Simulation summary

CV2 (P-3m1), neutral C-site vacancy, 27-atom supercell by PBEsol -> mean outward shift of the defect site's first shell of neighbours 0.064 Å, largest shift of a host atom 0.068 Å
CoCuAl2 intermetallic (P4/mmm), (110) slab, slab thickness = 8.1 Å by LDA -> magnetic moment 0.00 μB per atom
ZrS2 (zirconium sulfide) (Pca21), (100) slab, slab thickness = 6.4 Å by HSE06 -> calculated band gap 2.07 eV; vs experiment: bulk ZrS2 (1T octahedral layered, P-3m1): band gap 1.68 eV
Cu2InAlO4 (copper indium aluminum oxide) (P-3m1), (10-10) slab, slab thickness = 8.0 Å by PBE+D3(BJ) -> calculated smallest direct gap 1.047 eV
ZrN (zirconium nitride) (P63/mmc) by PBEsol -> lattice constant a 3.169 Å, lattice constant c 5.639 Å, density 7.125 g/cm³, mean distance to the nearest neighbour 2.310 Å, shortest distance between two atoms 2.310 Å; vs experiment: ZrN (cubic, Fm-3m): density 7.3 g/cm³ (293 K)
Mg2PBr (R3m), (11-20) surface, 8.5 Å film by PBE -> electron affinity 4.03 eV
C49 TiSi2 (Cmcm) by r2SCAN -> density of states within about 0.2 eV of the Fermi level 0.245 states/eV per atom
Sb2S3 (C2/m), freestanding sheet, 2-layer slab by PBE+D3 -> electron affinity 4.70 eV
10H-PbI2, freestanding sheet, 3-layer slab by r2SCAN+D3(BJ) -> ionization energy 6.54 eV
BN (P-6m2), neutral B interstitial, 48-atom cell, N-rich by r2SCAN (remark: doubtful: it includes the strain energy of another functional's geometry) -> formation energy 8.82 eV
orthorhombic GeS (Pnma), sheet, 1 layer by HSE06@PBE -> ionization energy 5.31 eV; vs experiment: GeS (orthorhombic (GeS-type, Pnma)): ionisation energy 5.7 eV (photoemission)
Sr2TiSnO6 (strontium titanium tin oxide) (I4/m), (100) slab, slab thickness = 11.3 Å by WC -> ionization energy 6.06 eV